Simulation summary

| compound | symmetry | system | expt. | theory | remark | result |
|---|---|---|---|---|---|---|
| Mn2IrRh2PtAlGa | I212121 | - | - | DFT (LDA) | - | density of states within about 0.4 eV of the Fermi level 0.453 states/eV per atom; spin polarisation near the Fermi level 31.12 %; largest spin moment on one atom 3.456 μB |
| ZrPd14Sn | P4/mmm | neutral Pd vacancy (site 4 of 5), 32-atom supercell | - | HSEsol | - | density of states within about 0.4 eV of the Fermi level 0.586 states/eV per atom |
| W3Si5C8 | Pm | substitutional Sn impurity at the C site (site 6 of 8), sublattice concentration 1/16 | - | TM | doubtful: the cells may differ in a second way, such as a distortion that only some of them made, so their differences needn't come from the stated change | density of states within about 0.4 eV of the Fermi level 0.312 states/eV per atom |
| CuHgO2(0 1 0) | C2/m | 7.5 Å thick film | - | DFT-PBEsol | - | net moment 0.05 μB/atom |
| Hf3ZnGa3 | C2/m | - | - | PET-OMat-S (machine-learned potential) | without LO-TO splitting | top optical phonon 247 cm-1 |
| KNCO(11-20) | R3m | 8.3 Å thick film | - | DFT-PBEsol | - | ionization energy 5.70 eV |
| Li4SO | P4/mmm | - | - | DFT-PBEsol | - | static permittivity 11.5 |
| Cu2InAlTe4 | I-4 | - | - | PET-OMat-S (machine-learned potential) | - | bulk modulus 46 GPa |
| CoMn2TiO6 | R3 | substitutional Sn impurity at the Mn site (site 1 of 2), sublattice concentration 1/8 | - | N12 | - | net spin moment of the cell 15 μB; largest spin moment on one atom 3.213 μB |
| InAlO3 | R3 | neutral interstitial H atom, 40-atom host supercell, chemical potentials taken from the elemental phases | - | DFT-HSE06 | doubtful: it includes the strain energy of another functional's geometry | defect formation energy 1.70 eV |
| Mo2GaC(11-20) | R3m | 7.5 Å thick film | - | HSE12 | doubtful: it includes the strain energy of another functional's geometry | surface energy 2.47 J/m2 |
| LaSc5Al4(1 0 1) | P4/mmm | 13.2 Å thick film | - | DFT-HSE06 | doubtful: it includes the strain energy of another functional's geometry | surface energy 1.40 J/m2 |
| Ni2GaSi | P4/mmm | - | - | DFT-PBEsol | - | elastic Debye temperature 378.3 K |
| Hf4TiC5 | I4/m | - | - | DFT-r2SCAN | - | density of states within about 0.4 eV of the Fermi level 0.123 states/eV per atom |
| Ti2Rh3 | - | (001)-cut slab, thickness ~8 Å, Ir replacing the outermost Rh atoms | - | DFT-HSE06 | - | work function 4.58 eV |
| alpha-germanium monoselenide | Pnma | substitutional Fe impurity at the Ge site, sublattice concentration 1/16 | undoped GeSe (Pnma): band gap = 1.0 eV (single crystal, optical absorption) | evGW0@r2SCAN | - | calculated widest gap near the Fermi level 1.280 eV; calculated gap between filled and empty levels 1.280 eV |
| TiCo2Si | - | (110)-cut slab, thickness ~8 Å, Ni replacing the outermost Co atoms | - | DFT-PBEsol | doubtful | net moment 0.22 μB/atom |
| PtPd8Zn2 | C2/m | - | - | SevenNet-0 (machine-learned potential) | - | bulk modulus 164 GPa |
| Li2IrSi3(10-10) | P63/mmc | 12.9 Å thick film | - | DFT-r2SCAN | - | work function 3.76 eV |
| BaFe2Al9 | P6/mmm | neutral Al vacancy (10-fold site), 24-atom supercell | - | DFT-r2SCAN | - | density of states within about 0.4 eV of the Fermi level 0.511 states/eV per atom |
| KCaClBr2(1 0 0) | Cmcm | 8.4 Å thick film | - | HISS+SOC | - | calculated band gap 5.14 eV |
| La6Ag5Al | Cmmm | (100) surface, 7.9 Å film | - | optPBE-vdW | - | work function 3.28 eV |
| vanadium mononitride (VN) | I41md | (1 1 0) slab, 4.7 Å thick film | - | SevenNet-0 (machine-learned potential) | - | surface energy 2.30 J/m2 |
| TaGeSb(1 0 0) | P4/nmm | 9.3 Å thick film | - | r2SCAN+SOC | - | work function 4.46 eV |
| CoSb2O3Br2 | - | substitutional Pb impurity at the Sb site in a sheet, with 25% lead | - | HISS | not the ground state; doubtful | ionization energy 7.32 eV |
| RhPt2B | Pmmn | - | - | SevenNet-l3i5 (machine-learned potential) | - | bulk modulus 197 GPa |
| ZrPdGe | Cmc21 | - | - | DFT-PBEsol | - | volume 17.3 Å³/atom |
| Sc2IrCoGa4(0 1 0) | Amm2 | 8.1 Å thick film | - | BLYP | - | density of states within about 0.2 eV of the Fermi level 0.725 states/eV per atom |
| Sr2Sb(1 0 0) | I4/mmm | 12.4 Å thick film | - | DFT (LDA) | - | work function 2.79 eV |
| InAl4Sb5 | I-4m2 | neutral Sb vacancy (site 3 of 3), 30-atom supercell | - | DFT-r2SCAN | doubtful: the moment doesn't fit the electron count, so bands are partly filled on this k-mesh | net spin moment of the cell 0.718 μB; largest spin moment on one atom 0.107 μB |
| CsRb3Cd2Sn2 | Pm | substitutional In impurity at the Cd site, with 25% indium | - | DFT-r2SCAN | - | lattice constant a 7.114 Å; lattice constant b 6.616 Å; lattice constant c 7.546 Å; mean distance from the doped site to its 2 nearest neighbours 2.779 Å; change in volume per atom -0.847 % |
| Ag3GaAl2 | Pmmn | neutral interstitial H atom, 24-atom supercell | - | DFT-HSE06 | - | density of states within about 0.4 eV of the Fermi level 0.186 states/eV per atom |